Simulation summary

Q: What does MS2 give for BaMgSe₂ (barium magnesium selenide) (R3m, #160)?
A: The V/N is 27.2 Å³/atom.

Q: What does MACE-MPA-0 (machine-learned potential) give for Ga₅Al₂SbAs₆ (R3m, #160) (uniaxial strain ε = +3% along [112̄0])?
A: The V/N is 24.7 Å³/atom.

Task: estimate the DFT-LDA result for Pb₃Sn₂Se₄Te (R3m, #160).
Answer: V/N 27.4 Å³/atom

Q: What does DFT (PBEsol) give for ordered FeGa₀.₅Al₀.₅ (I4/mmm, #139)?
A: The V/N is 11.5 Å³/atom.

Q: What does DFT (PBEsol) give for tetragonal PtS (uniaxial strain ε = -1% along [100])?
A: The V/N is 18.2 Å³/atom.
As measured, unstrained PtS (P42/mmc) has a volume of 18.36 Å³/atom (diffraction).

Q: What does HSE12 give for MgZrIrCo intermetallic (F4̄3m, #216)?
A: The V/N is 15.3 Å³/atom.

Task: estimate the r2SCAN meta-GGA result for GeSi₅C₆ (Pmm2, #25).
Answer: V/N 10.6 Å³/atom

Q: What does DFT (PBEsol) give for Mg3VO4 (P2/c) (-1.2% biaxial strain in the (100) plane)?
A: The V/N is 9.2 Å³/atom.

Q: What does DFT-LDA give for CaAlYZn intermetallic (P4mm, #99)?
A: The V/N is 22.4 Å³/atom.

Q: What does r²SCAN+rVV10 give for hcp Fe ((112̄0) plane strained biaxially by -1.5%)?
A: The V/N is 9.6 Å³/atom.
In the lab, unstrained Fe (Im-3m) shows a volume of 11.64 Å³/atom (10 K, diffraction).

Q: What does DFT (PBEsol) give for ScBiS₂ (scandium bismuth sulfide) (C2/c, #15) (uniaxial strain ε = -0.8% along [010])?
A: The V/N is 23.8 Å³/atom.

Q: What does PET-OMAD-S (machine-learned potential) give for B20 RhSi?
A: The V/N is 12.7 Å³/atom.
Experimentally, RhSi (P21/c) has a volume of 13.04 Å³/atom (diffraction).

Q: What does HSE06 hybrid DFT give for ordered Ag₂PbSTe₁.₅Se₀.₅ (P1, #1)?
A: The V/N is 30.5 Å³/atom.

Q: What does MACE-MPA-0 (machine-learned potential) give for Hf₂Zn₃Ga intermetallic (Pmm2, #25)?
A: The V/N is 16.9 Å³/atom.

Q: What does rigid-ion Morse (force field) give for MgSc2GeO6 (P-3m1) (-0.8% biaxial strain in the (0001) plane)?
A: The V/N is 12.3 Å³/atom.

Q: What does DFT (PBEsol) give for SrSnS₂ (strontium tin sulfide) (Cm, #8)?
A: The V/N is 25.7 Å³/atom.

Task: estimate the SG4 result for ordered BeSn₀.₅Si₀.₅P₂ (I4̄, #82).
Answer: V/N 17.8 Å³/atom

Q: What does OFR2 give for LaPt₂Ag₃ intermetallic (P6/mmm, #191)?
A: The V/N is 19.4 Å³/atom.

Task: estimate the HSE06 hybrid DFT result for SrZnSeO₅ (C2/c, #15).
Answer: V/N 12.3 Å³/atom

Task: estimate the SCAN+rVV10 result for ZrReS₂Te₂ (P3m1, #156).
Answer: V/N 23.8 Å³/atom

Task: estimate the SevenNet-l3i5 (machine-learned potential) result for TiNb₃Co₄Ni₂Al₂ (Cm, #8).
Answer: V/N 13.3 Å³/atom

Q: What does DFT (PBEsol) give for KCd₂GaSe₄ (potassium cadmium gallium selenide) (I4̄, #82)?
A: The V/N is 29.5 Å³/atom.

Q: What does DFT (PBEsol) give for In₂SnI₄ (indium tin iodide) (C2/m, #12) (external pressure of 2 GPa)?
A: The V/N is 33.8 Å³/atom.

Q: What does r2SCAN meta-GGA give for VW₇ intermetallic (P4/mmm, #123)?
A: The V/N is 15.6 Å³/atom.